Crystal	Space group	System	Method	Remark	Volume [Å^3/atom]	experimental value
MgCdS2	R-3m, rhombohedral	-	DFT-LDA	-	18.5	-
Gd3Ag2Al7	R-3m, rhombohedral	-	PBE+U	-	19.9	volume 19.67 Å³/atom (diffraction)
Mg3ZnF8	Pmmm, orthorhombic	-	GGA-PBE	-	11.6	-
beta-Sn	-	+2% biaxial strain in the (001) plane	GGA-PBEsol	-	27.6	unstrained Sn (I41/amd): volume 27.06 Å³/atom (298 K, diffraction)
NbWTe4	P-6m2, hexagonal	-	optB86b-vdW	-	26.0	-
HgZnGaP2	P2/m, monoclinic	-	DFT-LDA	-	17.8	-
Si2GeSn	P-4m2, tetragonal	-	MS2	-	24.1	-
WMo3S4Se4	P3m1, trigonal	-	GFN1-xTB (tight binding)	doubtful: it relaxed to a cell whose proportions differ from the given one's by over 8%	18.6	-
Sc5InN6	Cmmm	+2% biaxial strain in the (100) plane	GGA-PBE	-	12.1	-
anti-NiAs-type NbN	-	-	GGA-PBE	-	10.7	volume 10.55 Å³/atom (diffraction)
Ca5Mn2Sb6	Pbam, orthorhombic	-	GGA-PBE	-	29.4	-
BaSnS2	P21/c, monoclinic	+1% biaxial strain in the (010) plane	DFT-LDA	-	27.5	unstrained BaSnS2 (P21/c): volume 28.57 Å³/atom (diffraction)
Hf2SnSiO8	I-4m2, tetragonal	-1% biaxial strain in the (001) plane	MACE-MPA-0 (machine-learned potential)	-	12.1	-
AlBNP	P-6m2, hexagonal	-	optB88-vdW	-	15.0	-
Ba2ScTaO6	P4/mmm, tetragonal	-3.6% biaxial strain in the (001) plane	r²SCAN	-	13.4	-
InGaAl2O6	R3, rhombohedral	-1.2% biaxial strain in the (0001) plane	DFT-LDA	-	9.3	-
CaHgAsI	Pmm2	-	GGA-PBEsol	-	38.5	-
cubic BaZrO3	Pm-3m, cubic	-0.75% biaxial strain in the (001) plane	GGA-PBE	-	15.0	unstrained BaZrO3 (Pm-3m): volume 14.73 Å³/atom (diffraction)
InGa2N3	Cm	-3% uniaxial strain along [010]	PET-MAD-S 1.6 (machine-learned potential)	-	12.5	-
W2MoReTe8	Pm	-	PBE+D3(BJ)	-	24.5	-
double perovskite K2AgSbCl6	-	-	GGA-PBE	-	30.6	-
InAlSb2	Cm, monoclinic	-1% uniaxial strain along [010]	MACE-MPA-0 (machine-learned potential)	-	26.2	-
Hf2NbVN4	C2/m, monoclinic	-	SevenNet-l3i5 (machine-learned potential)	-	10.8	-
W2Mo2S3Se5	P3m1, trigonal	-	PBE+D3(BJ)	-	18.8	-
SbTaO4	Cmmm	-	GGA-PBEsol	-	13.4	SbTaO4 (Pnna): volume 13.37 Å³/atom (diffraction)
Ge2Ga2Te5	P-3m1, trigonal	-	rVV10	-	28.6	-
SnSi2O6	C2	at 9 GPa	GGA-PBE	-	12.1	-
SnGa4Se7	Pc, monoclinic	+0.5% uniaxial strain along [001]	GGA-PBEsol	-	26.2	unstrained SnGa4Se7 (Pc): volume 26.25 Å³/atom (293 K, diffraction)
GaAlSb2	R3m	+1.5% biaxial strain in the (0001) plane	PET-MAD-S 1.6 (machine-learned potential)	-	29.9	-
VWN2	R-3m	-	GGA-PBE	doubtful	9.5	-
GaSi11	Cm, monoclinic	-	DFT-LDA	-	15.0	-
HfVO4	P-4m2, tetragonal	-	r²SCAN	-	10.1	-